Computed values

When YMn₂Ga₂C (P4/mmm) (ε_[100] = -3%, uniaxial) is calculated with r2SCAN meta-GGA, the DOS near E_F (about ±0.2 eV) is 0.366 states/eV per atom, the spin polarization near the Fermi level is 35.16 %, the largest local spin magnetic moment μ_spin is 2.851 μB, the energy difference ΔE with respect to the unstrained lattice is 9.126 meV per atom and the uniaxial stress σ (positive in tension) is -6.578 GPa. We ran DFT-LDA on Ni2GaAl (P4/mmm) and found that its DOS near E_F (about ±0.2 eV) is 0.423 states/eV per atom and its average v_F is 7.031 10⁵ m/s. When 3R-MoSSe (R3m) (at 4 GPa) is calculated with r²SCAN+D3(BJ), the lowest zone-center optical phonon frequency (negative if imaginary) is 216.7 cm^-1. We ran HSE06+D3 on La₂H₂ClI₃ (P3m1) (fixed Y₂H₂ClI₃ cell) and found that its computed minimum direct energy gap is 3.872 eV. We ran r2SCAN meta-GGA on Ir₃Ni₂ (C2/m) and found that its volumetric mass density is 18.01 g/cm3, its average nearest-neighbor distance ⟨d_NN⟩ is 2.582 Å, its lattice parameter a is 8.195 Å, its lattice parameter b is 3.710 Å, its cell length c is 5.832 Å and its β (conventional cell) is 133.8 degrees. When Bi₂O₂Se (I4/mmm) (biaxial ε_∥ = +1.5%, (110) plane) is calculated with r2SCAN meta-GGA, the cell volume per atom is 19 A^3/atom. In the lab, unstrained Bi2O2Se (I4/mmm) shows a volume of 18.49 Å³/atom (diffraction). We ran DFT (PBEsol) on Ca₆S₅Se (C2/m) (ε_[100] = -2%, uniaxial) and found that its energy difference ΔE with respect to the unstrained lattice is 2.616 meV per atom and its uniaxial stress σ (positive in tension) is -1.826 GPa. We ran SevenNet-0 (machine-learned potential) on Ta4RhAu3 (I4/mmm) (remark: doubtful: it relaxed to a cell whose proportions differ from the given one's by over 8%) and found that its formation energy per atom is -0.1 eV/atom. When ordered Cd₀.₆Hg₀.₄S₀.₈Te₀.₂ (Imm2) (pressure: 4 GPa) is calculated with Stillinger-Weber (force field) (remark: without LO-TO splitting), the highest Γ-point phonon frequency is 394 cm^-1. When hcp Rh (pressure: 8 GPa) is calculated with r²SCAN+rVV10, the c-axis resistivity–mean free path product is 2.639 10⁻¹⁶ Ω m². We ran AM05 on TiAg₂ (I4/mmm) and found that its net magnetization is 0.2 μB/atom. When YSn₂N₃ (P3̄m1) is calculated with AM05, the computed VBM–CBM gap is 0.0 eV. When ordered Ca₂AsCl₀.₅Br₀.₅ (P2/m) is calculated with HSE06 hybrid DFT, the computed VBM–CBM gap is 2.2 eV. When ordered Zr₂Sn₀.₇₅Ge₀.₂₅ (I4mm) is calculated with DFT (PBEsol), the formation energy per atom is -0.6 eV/atom. When Cd2Zn2SeS3 (C2) is calculated with Stillinger-Weber (force field), the bulk modulus B_0 is 70 GPa. We ran DFT (PBEsol) on AlBP2 (P3m1) (+1.5% uniaxial strain along [1-100]) and found that its computed VBM–CBM gap is 0.2 eV.